First-principles data

GW (G0W0 from PBEsol) gives zinc blende ZnS [#216] (at a pressure of 10 GPa) a calculated band gap of 3.84 eV. When ZnS (cubic, F-43m) at ambient pressure is measured, the band gap is 3.8 eV (single crystal).

SCAN gives HfSiC2 [#160] ((0001)-plane biaxial strain: +1.2%) a calculated band gap of 1.62 eV.

WC gives NaZn3 [#221] a calculated band gap of 0.00 eV.

GW (G0W0 from PBE) gives wurtzite boron phosphide ((11-20)-plane biaxial strain: +1.6%) a calculated band gap of 1.66 eV. In the lab, unstrained BP (F-43m) shows a band gap of 2.0 eV (300 K).

GW (G0W0 from PBE) predicts that AlAs (aluminum arsenide) (-3% uniaxial deformation along [111], cell otherwise fixed) has a calculated band gap of 1.81 eV. Experiment gives unstrained AlAs (F-43m) a band gap of 2.2 eV (298 K).

DFT-LDA predicts that TiNiSi [F-43m] has a calculated band gap of 0.81 eV.

GGA-PBE gives PbHCl [#129] a calculated band gap of 1.71 eV.

HSE06@PBE gives GaN (gallium nitride) a calculated band gap of 3.21 eV. Experiment gives GaN (P63mc) a band gap of 3.4 eV (hexagonal).

HSE gives zinc blende aluminum phosphide [#216] a calculated band gap of 2.30 eV. In the lab, it shows a band gap of 2.45 eV (300 K, indirect).

GGA-PBEsol gives BaMg2As2 [#12] a calculated band gap of 1.04 eV.

PW91 predicts that cubic BAs [F-43m] has a calculated band gap of 1.21 eV. In the lab, it shows a band gap of 1.82 eV (zincblende).

GGA-PBEsol gives Cs2NiF6 (cesium hexafluoronickelate(IV)) [#225] a calculated band gap of 1.74 eV.